Computed values

## NiFe [Pm-3m]
PW91 results
net magnetic moment: 1.7 μB per atom
experiment: NiFe (alloy, Fm-3m): saturation moment per atom 1.64 μB (magnetic induction)

## Pb2ZrRuO6 [P4/mmm]
PW91 results
net magnetic moment: 0.1 μB per atom

## NiPtFe<sub>2</sub> [#10], +3% strain along [010], no Poisson relaxation
WC results
net magnetic moment: 1.7 μB per atom

## Co<sub>3</sub>Fe [#123]
DFT-PBE results
net magnetic moment: 1.8 μB per atom

## calcite-type ferrous carbonate, +4.5% shear deformation between [1-100] and [0001]
DFT-PBEsol results
net magnetic moment: 0.8 μB per atom

## Cr2WMoN4 [Pmm2], -0.75% biaxial strain in the (001) plane
DFT-PBEsol results
net magnetic moment: 0.2 μB per atom

## VTiS<sub>2</sub>Se<sub>2</sub> [#156]
DFT-PBE results
net magnetic moment: 0.1 μB per atom

## copper metavanadate [#12]
DFT-PBE results
net magnetic moment: 0.1 μB per atom

## rock-salt chromium mononitride [#225], under uniaxial strain of -3% in the [111] direction
AM05 results
remark: not the ground state
net magnetic moment: 1.1 μB per atom

## PdNi6 [Immm], +1.6% biaxial strain in the (010) plane, other dimensions held
revPBE results
net magnetic moment: 0.6 μB per atom

## ZnCoO<sub>2</sub> [#156], P3m1-type order, 17% pairs of dissimilar atoms
DFT-PBE results
net magnetic moment: 0.7 μB per atom

## ReMoTe<sub>4</sub> [#187]
PBE+D3(BJ) results
net magnetic moment: 0.1 μB per atom

## Al<sub>16</sub>Co<sub>9</sub>La<sub>2</sub> [#71]
DFT-PBE results
net magnetic moment: 0.0 μB per atom

## Ru<sub>2</sub>CaPbO<sub>6</sub> [#121]
optB88-vdW results
net magnetic moment: 0.3 μB per atom

## FeCuOS [#6]
BLYP results
net magnetic moment: 0.0 μB per atom

## ZrCrCN [#160]
r2SCAN+rVV10 results
remark: not the ground state
net magnetic moment: 0.7 μB per atom

## goethite (HFeO<sub>2</sub>) [#62]
r2SCAN+rVV10 results
net magnetic moment: 0.0 μB per atom

## Tl<sub>2</sub>FeBa<sub>2</sub>O<sub>6</sub> [#139]
DFT-r2SCAN results
net magnetic moment: 0.4 μB per atom

## Sn<sub>2</sub>FeNaO<sub>6</sub> [#15], moments aligned ferromagnetically
DFT-HSE06 results
net magnetic moment: 0.5 μB per atom

## TiSi<sub>2</sub>C<sub>2</sub>Sn [#156]
DFT-PBEsol results
net magnetic moment: 0.1 μB per atom

## Fe<sub>3</sub>Ti<sub>3</sub>C [#227]
DFT-PBE results
net magnetic moment: 0.5 μB per atom

## Mg3V2O8 [Cmce]
DFT-r2SCAN results
net magnetic moment: 0.0 μB per atom

## Sn<sub>2</sub>CdCuO<sub>6</sub> [#146]
PBE+D3(BJ) results
net magnetic moment: 0.1 μB per atom

## Ni<sub>8</sub>CoFe<sub>3</sub> [#10], +3% (010) biaxial strain
DFT (LDA) results
net magnetic moment: 1.2 μB per atom